Simulation summary

Ga2Se2Te in R-3m, No. 166 by LDA → volume 22.3 Å³ per atom [lab value: Ga2Se2Te (I41md): volume 28.26 Å³/atom (diffraction)]
CdPbSe2 in R-3m, No. 166 by PET-MAD-S 1.6 (machine-learned potential) → lowest optical phonon at the zone centre (negative if imaginary) 55.77 cm⁻¹
Sb2Te3 in I41md, No. 109 by LDA (remark: doubtful: it includes the strain energy of another functional's geometry) → formation energy 0.13 eV per atom [lab value: Sb2Te3 (rhombohedral, R-3m): formation enthalpy -56.5 kJ/mol (298 K)]
ScSe in P-6m2, No. 187 by SOGGA → density of states within about 0.2 eV of the Fermi level 1.321 states/eV per atom, mean Fermi velocity 2.404 10⁵ m/s
CuNb2 in P4/nmm, No. 129 by LDA → density of states within about 0.2 eV of the Fermi level 0.771 states/eV per atom
MoSbBi in I4/mmm, +1% biaxial strain in the (001) plane by HISS → density of states within about 0.2 eV of the Fermi level 0.430 states/eV per atom
β-NaS, ε_biax = +3% in the (0001) plane by PET-OMat-S (machine-learned potential) → energy relative to the unstrained cell 8.396 meV/atom, mean in-plane stress, positive in tension 1.888 GPa
Al2SrSi2O8 in P-3, No. 147, in the BaAl2Si2O8 lattice by HSE06 (remark: without LO-TO splitting) → highest zone-center phonon frequency 1156 cm⁻¹